According to WC, NbVN2 (No. 25) (+1.6% biaxial strain in the (001) plane) has a calculated band gap of 0.00 eV.
According to r2SCAN, CoNi3Si2 (No. 11) has a calculated band gap of 0.00 eV.
Experimentally, ZrO2 (P21/c) has a band gap of 5.5 eV. At the WC level, baddeleyite (ZrO2) shows a calculated band gap of 3.59 eV.
In the lab, unstrained ScN (Fm-3m) shows a band gap of 0.9 eV. At the rev-vdW-DF2 level, ScN (No. 225) (on the lattice of InN) shows a calculated band gap of 0.17 eV.
According to PBE, a 2D form of InSbSe2Te has a calculated band gap of 0.65 eV.
At the GW (G₀W₀@PBEsol) level, GeSi3 (P-4m2) (+3% biaxial strain in the (100) plane, other dimensions held) shows a calculated band gap of 0.68 eV.
According to PBE+D3(BJ), NbSeTe (P-6m2) (P-6m2 order with 35% unlike pairs) has a calculated band gap of 0.00 eV.
According to r2SCAN, FeSe (No. 67) (+1.5% biaxial strain in the (001) plane) has a calculated band gap of 0.00 eV.
According to PW91, K2PdF4 (I4/mmm) has a calculated band gap of 0.00 eV.
At the LDA level, Cs2ZrF4Br2 (P4/mmm) (+1% uniaxial strain along [001]) shows a calculated band gap of 0.00 eV.
At the WC level, VW7N8 (No. 156) shows a calculated band gap of 0.00 eV.
Experimentally, RbF (phase not stated) has a band gap of 10.3 eV (single crystal, direct). At the GW (G₀W₀@PBE) level, RbF (No. 216) shows a calculated band gap of 8.11 eV.
According to RPBE, HfNbCN (No. 11) has a calculated band gap of 0.00 eV.
According to rSCAN, Na5PF2 (No. 123) (at 12 GPa) has a calculated band gap of 0.00 eV.
At the rev-vdW-DF2 level, SnSiNSb (No. 156) (at 4 GPa) shows a calculated band gap of 0.00 eV.
At the PBE level, Al2AsSb (No. 160) (+1.5% biaxial strain in the (0001) plane) shows a calculated band gap of 0.29 eV.
At the AM05 level, AuSn8Sb (No. 21) (+0.75% biaxial strain in the (001) plane) shows a calculated band gap of 0.00 eV.
In experiments on InP (F-43m), the band gap is 1.42 eV. At the r2SCAN0 level, zincblende InP shows a calculated band gap of 2.38 eV.
At the PBE level, Ag2CuSn (No. 25) (at 15 GPa) shows a calculated band gap of 0.00 eV.
Experiment gives SiO2 (quartz, P3121) a band gap of 9.0 eV (approximate). According to r2SCAN, α-cristobalite SiO2 (P41212) has a calculated band gap of 6.15 eV.
In experiments on unstrained WB (Cmcm), the band gap is 0 eV (a metal, no gap). At the rev-vdW-DF2 level, beta-WB (Cmcm) (-1.5% uniaxial strain along [001]) shows a calculated band gap of 0.00 eV.
At the PBEsol level, CsRbGe2Br6 (No. 6) shows a calculated band gap of 2.96 eV.
At the HSE06@PBE level, a sheet of CdS shows a calculated band gap of 1.61 eV.
According to WC, YIn3N4 (No. 65) has a calculated band gap of 0.00 eV.
Experimentally, In2Ge2O7 (C2/m) at ambient pressure has a band gap of 4.43 eV. According to LDA, thortveitite-type In2Ge2O7 (C2/m) (at 6 GPa) has a calculated band gap of 2.23 eV.
At the PBE level, Cs2SnI6 (Fm-3m) shows a calculated band gap of 0.26 eV.
At the revTPSS level, MgSnCd2Se4 (No. 12) (at 12 GPa) shows a calculated band gap of 0.00 eV.
According to PBE, Hf5ZrN6 (No. 10) (+1.12% shear strain between [010] and [001]) has a calculated band gap of 0.00 eV.
As measured, LiInSe2 (Pna21) has a band gap of 2.85 eV. According to PBEsol, chalcopyrite LiInSe2 (No. 122) has a calculated band gap of 1.43 eV.
Experiment gives Si0.5Ge0.5 (alloy, amorphous) an optical gap of 1.45 eV (film, hydrogenated a-Si,Ge:H, about 50 at.% Ge, glow discharge, Tauc plot). At the optB88-vdW level, SiGe (No. 194) shows a calculated band gap of 0.00 eV.
Measurements on unstrained ZrN (NaCl type, Fm-3m) find a band gap of 0 eV (a metal, no gap). At the AM05 level, rocksalt ZrN (No. 225) (+1.5% biaxial strain in the (001) plane, other dimensions held) shows a calculated band gap of 0.00 eV.
According to SCAN, HgMnSe2 (No. 160) has a calculated band gap of 0.00 eV.